Li4MnU3Se8 (R-3m) | DFT-r2SCAN | mean atomic volume: 23.3 A^3/atom
Sr5CaAl2O8F2 (No. 42) | DFT-r2SCAN | mean atomic volume: 13.8 A^3/atom
potassium cerium dysprosium selenide (K2CeDySe4) (No. 10) | r2SCAN+rVV10 | mean atomic volume: 29.8 A^3/atom
Ni5ZnAl6 intermetallic (No. 65) | DFT-r2SCAN | mean atomic volume: 12.1 A^3/atom
cesium silver hafnium sulfide (Cs2Ag2HfS4) (No. 21) | r2SCAN+rVV10 | mean atomic volume: 28.5 A^3/atom
C4H5FO2 (No. 14) | r2SCAN+rVV10 | mean atomic volume: 9.2 A^3/atom; vs experimental value: volume 10.01 Å³/atom (150 K, diffraction)
Ba3Sc2O5Te (No. 123) | DFT-r2SCAN | mean atomic volume: 19.1 A^3/atom
Eu2SiO4(CO3) (P-1) | DFT-r2SCAN | mean atomic volume: 11.9 A^3/atom
C22H4F10N4O2 (No. 2) | r2SCAN+rVV10 | mean atomic volume: 10.5 A^3/atom; vs experimental value: volume 11.19 Å³/atom (205 K, diffraction)
FeNi12Zn3 (P4/mmm) | DFT-r2SCAN | mean atomic volume: 11.0 A^3/atom
Ba2Rh2Ga3 intermetallic (No. 14) | DFT-r2SCAN | mean atomic volume: 25.8 A^3/atom
RhPtIn2 intermetallic (No. 123) | DFT-r2SCAN | mean atomic volume: 17.0 A^3/atom